Calculated properties

- Sr3Pd2Ge4 (C2/m, monoclinic): HSE06 hybrid DFT calculated band gap 0.00 eV
- HfMoSi (Pnma, orthorhombic): AM05 calculated band gap 0.00 eV
- Ag2CdSiSSe3(010) (Cm, monoclinic), film thickness 4.1 Å: HSE06 hybrid DFT calculated band gap 2.82 eV
- SrMgAg (Pnma), (001) surface, 8.8 Å film: HSE06 hybrid DFT calculated band gap 0.00 eV
- Ru2CoCu(11-20) (P-6m2, hexagonal), film thickness 6.5 Å: HSE06 hybrid DFT calculated band gap 0.00 eV
- LuPtAl (Pnma, orthorhombic): HSE06 hybrid DFT calculated band gap 0.00 eV
- SbAs (Imm2): revTPSS calculated band gap 0.00 eV [observed: SbAs (R3m): band gap 0 eV (metallic, no gap)]
- Pt3Ag2(0001) (P-3m1, trigonal), film thickness 11.8 Å: DFT (PBEsol) calculated band gap 0.00 eV
- CaCO3(001) (P-1, triclinic), film thickness 6.2 Å: r2SCAN meta-GGA calculated band gap 5.21 eV
- Ti2SnO6 (P-31m, trigonal): HISS+SOC calculated band gap 4.35 eV
- Ti2V4W3(10-11) (P-3m1, trigonal), film thickness 10.2 Å: HSE06 hybrid DFT calculated band gap 0.00 eV
- Ba2TiMnSe6, thin (10-10)-oriented layer, ca. 12 Å thick, outermost selenium exchanged for tellurium: PBEsol+DMFT calculated band gap 0.00 eV
- YScPd4Sn2 (R-3m), (11-20) surface, 4.6 Å film: r2SCAN+SOC calculated band gap 0.00 eV
- LiVTiSe4(010) (Cm, monoclinic), film thickness 8.7 Å: DFT (PBEsol) calculated band gap 0.00 eV
- CsKZnSn(010) (Ama2, orthorhombic), film thickness 12.3 Å: HSE03+SOC (remark: doubtful: the gap is so narrow that the bands may be crossed or inverted) calculated band gap 0.03 eV
- W2Ru3Ni (P1, triclinic): r2SCAN+rVV10 calculated band gap 0.00 eV
- ScAg3As2O8 (C2/m, monoclinic): HSE06 hybrid DFT (remark: doubtful: two programs disagree under PBEsol) calculated band gap 2.68 eV
- Mn4CuAl5 (P4/mmm), (110) surface, 7.8 Å film: r2SCAN meta-GGA calculated band gap 0.00 eV
- Pd3Bi (Pmma, orthorhombic): HSE06 hybrid DFT calculated band gap 0.00 eV
- Nb2CN (Cmc21, orthorhombic): MS-B86bl calculated band gap 0.00 eV
- YNiGe2(001) (Cmcm, orthorhombic), film thickness 8.3 Å: HSE06 hybrid DFT calculated band gap 0.00 eV
- FeNi2(001) (Cmcm, orthorhombic), film thickness 7.0 Å: HISS calculated band gap 0.00 eV
- Ti2NiAl3, thin (10-10)-oriented layer, approximately 9 Å thick, indexed in the unit cell of the ordered structure: WC calculated band gap 0.00 eV
- Sc2SiS, (11-20) film, about 7 Å thick ({110} on the underlying cubic axes): rev-vdW-DF2 calculated band gap 0.00 eV